Simulation summary

CdMn$_{2}$SiO$_{6}$ (P-3m1)
functional: PBE
remark: not the ground state
largest spin moment on one atom: 3.590 μB

CuAl2-type FeSn$_{2}$, ferromagnetic (110) sheets with alternating magnetization
functional: PBEsol
volume: 18 Å³ per atom
expt.: FeSn2 (I4/mcm): volume = 18.92 Å³/atom (295 K, diffraction)

MoSSe (P-3m1)
functional: PET-OMat-S+D3(BJ) (machine-learned potential)
volume: 19 Å³ per atom

TiNbN$_{2}$ (P4/mmm), biaxially strained by +0.75% in the (001) plane
functional: PBEsol
density of states within about 0.2 eV of the Fermi level: 0.470 states/eV per atom
mean Fermi velocity: 7.765 10⁵ m/s
energy relative to the unstrained cell: 2.373 meV/atom
mean in-plane stress, positive in tension: 5.393 GPa

NiPd$_{3}$ (Pm-3m)
functional: PBEsol
volume: 14 Å³ per atom

Ni$_{2}$GeSi (Pmc2$_{1}$), -0.5% axial strain in the [010] direction
functional: PET-OMat-S (machine-learned potential)
volume: 13 Å³ per atom

Ce$_{2}$HfO$_{6}$ (P-3m1)
functional: optB88-vdW
remark: doubtful: it includes the strain energy of another functional's geometry
formation energy: -3.7 eV per atom

HfWO$_{5}$ (Pmn2$_{1}$)
functional: PET-OMat-S (machine-learned potential)
highest zone-centre vibration of the computed cell: 919.9 cm⁻¹

In$_{4}$Al$_{2}$P$_{3}$As$_{3}$ (Pmm2)
functional: HSE06@PBE
computed smallest direct gap: 1.381 eV

PbTiCSn (P3m1)
functional: r2SCAN
density of states within about 0.2 eV of the Fermi level: 0.561 states/eV per atom
mean Fermi velocity: 2.848 10⁵ m/s

BaTiO$_{3}$ (Pm-3m), keeping the BaSnO$_{3}$ lattice
functional: LDA
shear modulus (Hill average): 87.71 GPa
Young's modulus (Hill average): 209.1 GPa
elastic constant C11: 200.9 GPa
elastic constant C12: 69.16 GPa
elastic constant C44: 106.2 GPa
expt.: unstrained BaTiO3 (P4mm): shear modulus = 38 GPa (ceramic, 298 K, about 99% dense, ultrasonic); unstrained BaTiO3 (cubic, Pm-3m): Young's modulus = 120 GPa (ceramic, above Tc), C11 = 214 GPa, C12 = 140 GPa, C44 = 108 GPa (single crystal, paraelectric phase)

InB$_{2}$N$_{3}$, two-dimensional (2D) nanosheet, uniaxial strain of +1.5% in the sheet plane, transverse to the shortest primitive vector
functional: LAK
ionization potential: 5.3 eV